DFT results

Ta3Ni2Al4 (C222, #21)
functional: DFT (LDA)
density of states within about 0.2 eV of the Fermi energy: 0.781 states/eV per atom

m-HfO2
functional: DFT (LDA)
computed electronic band gap: 3.85 eV
experimental value: band gap 5.9 eV

CaF2 (Pnma, #62)
functional: DFT-PBEsol
computed electronic band gap: 7.70 eV
experimental value: CaF2 (fluorite, Fm-3m): band gap 12.0 eV

ordered Cd0.5Zn0.5S (P3m1, #156)
functional: PBE+U
directionally averaged hole effective mass (harmonic mean): 0.470 m_e

ordered Ge0.5Sn0.5O2 (Pmn2_1, #31)
functional: GW (G0W0 from PBE)
computed lowest direct bandgap: 2.625 eV

Pt2PdNiGe4 (Pm, #6), under 6 GPa
functional: DFT-PBEsol
density of states within about 0.2 eV of the Fermi energy: 0.295 states/eV per atom

RuMn3N (C2, #5)
functional: DFT-PBE
remark: not the ground state; doubtful
magnetic moment per atom: 0.70 μB per atom

K3NaTe2O6 (P-3), -1.2% biaxial strain in the (0001) plane
functional: hybrid DFT (HSE06)
computed lowest direct bandgap: 5.073 eV

CoRuAl2 (P4/mmm), -3% uniaxial strain along [001]
functional: DFT (r2SCAN)
computed electronic band gap: 0.00 eV

ordered HgS0.5Te0.5 (R3m, #160)
functional: MACE-MPA-0 (machine-learned potential)
bulk modulus B: 39 GPa

NiAuSi4 (P4/mmm, #123), under 6 GPa
functional: revTPSS
remark: doubtful
density of states within about 0.2 eV of the Fermi energy: 0.365 states/eV per atom

La3LuO6 (Pm, #6), under +5.4% shear between [001] and [010]
functional: HSE06@PBE
computed electronic band gap: 5.61 eV

Al3NPSb (P3m1, #156), +1.5% strain applied along the [11-20] axis
functional: DFT-PBEsol
volume per atom: 19.0 A^3/atom

Tm3Fe2Ge3 (Cmcm)
functional: DFT-PBE
E_f: -0.63 eV per atom

CdHgZn2S4 (Cm), -2% biaxial strain in the (100) plane
functional: DFT-PBEsol
electron effective mass: 0.11 m_e

cubic BaTiO3, under +1.8% shear between [001] and [110]
functional: DFT-PBE
remark: doubtful: the result may have an error that comes from the set-up or the analysis
electron effective mass: 0.61 m_e
experimental value: unstrained BaTiO3 (P4mm): electron mass 6.5 m_e